First-principles data

Crystal & Space group & Functional & Remark & Computed band-gap energy [eV] & lab value \\
\hline
aluminum thiophosphate & I222 & HSE06 & - & 3.55 & - \\
NdFeCuGe$_{2}$ & I-4m2 & r2SCAN & 4f levels left out & 0.00 & - \\
LiLuSi2O6 & C2/c & PBE & - & 5.09 & - \\
BiCdO$_{2}$I & P4/mmm & r2SCAN+rVV10 & - & 1.22 & BiCdO2I (alloy, I4/mmm): band gap = 2.52 eV (nanostructure, optical absorption edge) \\
titanium dioxide & P6$_{2}$22 & HSE06 & - & 5.11 & TiO2 (anatase, I41/amd): band gap = 3.29 eV \\
LiAgC$_{2}$ & P-6m2 & HSE06 & - & 2.25 & - \\
LiCuSe & P6$_{3}$/mmc & HSE06+D3 & - & 1.48 & - \\
VSCl & I41md & r2SCAN & - & 0.11 & - \\
BaMoRe$_{2}$As$_{3}$ & Pm & PBE & - & 0.00 & - \\
ordered AsSe$_{0.5}$S$_{0.5}$ & C2/c & HSE06 & - & 2.20 & - \\
Nb$_{3}$Sb$_{2}$Te$_{5}$ & I-43m & HSE06 & - & 1.25 & - \\
ordered NaLiPS$_{3}$ & C2/m & HSE06 & - & 3.68 & - \\